DFT results

crystal  space group  system  measured  functional  calculated band-gap energy [eV]
Cs4Ca2MgZnAs4  I-42m  -  -  LDA  0.77
AsRhTe  P2₁3, No. 198  on the lattice of RhAsSe  -  PBEsol  0.29
GaMnO₃  P6₃/mmc, No. 194  -  -  PBEsol+DMFT  0.66
AlBN₂  R3m, No. 160  at 1.5 GPa  -  r²SCAN  3.78
Ca3MgO4  Cmmm  +0.8% uniaxial strain along [001]  -  DD-RSH-CAM  7.31
LaN₃W  P2₁/m, No. 11  on the lattice of YWN3  unstrained LaN3W (R3c): band gap 1.2 eV (powder)  MS0  1.49
In₆NP₃Sb₂  P3m1, No. 156  -  -  HSE06  0.00
AsGe₂PRu₄Sr₂  Amm2, No. 38  +2% biaxial strain in the (100) plane, other dimensions held  -  PBEsol  0.00
K₂O₆Rb₂SSe  P3m1, No. 156  -  -  PBE0-1/3  7.16
Sc2FePd  P4/mmm  -  -  HSEsol  0.00
CaH₆IrLi  F4̄3m, No. 216  -  -  r²SCAN  3.89
MgZn2S2Te  Imm2  -2.4% uniaxial strain along [100], other dimensions held  -  PBEsol  0.93
Fe₄Nb₃Sb₄V  P4̄3m, No. 215  -  -  HSE06  1.22
YInSSe  R3m  -  -  WC  0.55
AgHf  P2₁/m, No. 11  on the lattice of HfPd  -  HSE06  0.00
galena (PbS)  -  +1% biaxial strain in the (111) plane  unstrained PbS (galena, Fm-3m): band gap 0.4 eV  LDA  0.00
chalcopyrite CuGaTe2  I-42d  -  band gap 1.2 eV  HSE06  1.32
ordered SnSe₀.₈Te₀.₂  R3̄m, No. 166  -  SnSe0.8Te0.2 (alloy, Pnma): optical gap 0.6 eV (298 K, Te content approximately 20%, near solubility limit)  HSE06  0.00
CaInSSe  R3m, No. 160  -  -  TM  0.00
BrClCs₂I₄Pb  I4mm, No. 107  -  -  BLYP  0.00
MnCo2Sn  Fm-3m  -1.5% biaxial strain in the (001) plane  -  HSE06  0.00
Ta3WCo2  Fmm2  +1.5% biaxial strain in the (001) plane, other dimensions held  -  r²SCAN  0.00
ordered W₀.₂₅Mo₀.₇₅Se₂  P6̄m2, No. 187  +1.5% uniaxial strain along [11-20], other dimensions held  -  r2SCANh  1.38
Zr4NiSn  I422  -  -  PBEsol  0.00
K₂O₄PTl  I4̄2m, No. 121  -  -  HSEsol  4.83
Pb2HgZnS4  P3m1  on the lattice of Cd2HgZnS4  -  LDA  0.00
KScPo2  P63/mmc  -  -  SG4  0.57
CaAg2Se2  P-3m1  -  -  HSE06  1.52
Cu₂NiTa  P4mm, No. 99  -  -  HISS  0.00
IrCuAl2  Fm-3m  -  -  HISS  0.00
Cl₆HgNa₂Pb  R3, No. 146  +1.5% uniaxial strain along [1-100]  -  HSE06  3.35
CdMg₂Se₄Zn  P3m1, No. 156  -  -  HSE06  2.35